Calculated properties

Formula & Space group & Case & measured & Functional & Result \\
\hline
ZrRe$_{2}$ & P6$_{3}$/mmc & - & - & DFT (LDA) & density of states N(E) averaged over approximately E$_{F}$ ± 0.4 eV 0.963 states/eV per atom \\
Ga2TeSe & R3m & sheet, 2 layers & GaTe0.5Se0.5 (alloy, monoclinic, C2/m): band gap 1.8 eV (nanostructure, photoluminescence) & HSE06@PBE & calculated smallest direct gap 1.611 eV \\